Computed values

compound; space group; case; functional; remark; result; measured
beta-Cu2P2O7; C2/m; -; vdW-DF; -; magnetic moment 0.0 μB/atom; -
CoAuSn8; C222; -; GGA-PBEsol; -; volume 25 Å³/atom; -
NiAs-type PtSb; P63/mmc; -; r²SCAN; doubtful: it includes the strain energy of another functional's geometry; formation energy -0.4 eV/atom; formation enthalpy -105 kJ/mol (298.15 K, direct synthesis calorimetry)
Sr2NbTiO6; I4/m; -; SevenNet-l3i5 (machine-learned potential); -; volume 13 Å³/atom; -
hcp copper; P6_3/mmc; +2% uniaxial strain along [11-20]; GFN1-xTB (tight binding); -; volume 14 Å³/atom; unstrained Cu (Fm-3m): volume 11.81 Å³/atom (diffraction)
SiS2; P42/nmc; -; HSE; -; calculated smallest direct gap 2.958 eV; -
ordered Ge0.25Si0.75O2; C2/m; -2.4% biaxial strain in the (001) plane; GGA-PBE; -; "energy relative to the unstrained cell 15.02 meV/atom; mean in-plane stress, positive in tension -11.99 GPa"; -
ordered Ta0.5Nb0.5C; P-6; -1.2% biaxial strain in the (0001) plane; GGA-PBEsol; -; volume 12 Å³/atom; -
hcp yttrium; P6_3/mmc; -0.75% uniaxial strain along [11-20]; LDA; -; volume 30 Å³/atom; unstrained Y (P63/mmc): volume 33.01 Å³/atom (diffraction)
ordered InSe0.5S0.5; -; two-dimensional (2D) nanosheet, +0.5% biaxial strain in its plane; HSE06@PBE; -; calculated band gap 2.2 eV; -
InGa3Al2P6; Pm; +1% uniaxial strain along [010]; SevenNet-l3i5 (machine-learned potential); -; "energy relative to the unstrained cell 0.699 meV/atom; uniaxial stress, positive in tension 1.022 GPa"; -
B3Bi3N8; P-6; -; GGA-PBEsol; -; calculated band gap 0.0 eV; -
Zn4InScO7; P6_3/mmc; +3% biaxial strain in the (0001) plane; r²SCAN; doubtful; energy relative to the unstrained cell 19.21 meV/atom; -
Mg2GeO2Se2; Cm; -4.5% uniaxial strain along [010]; HSE06@PBE; -; calculated band gap 1.4 eV; -
InNi3; Cmmm; on the lattice of PdNi3; revTPSS; -; magnetic moment 0.1 μB/atom; -
cobalt(II) selenide; P6_3/mmc; on the lattice of TiSe; GGA-PBE; -; "density of states within about 0.2 eV of the Fermi level 1.509 states/eV per atom; mean Fermi velocity 1.754 10⁵ m/s; spin polarisation near the Fermi level -48.99 %; largest spin moment on one atom 0.928 μB"; -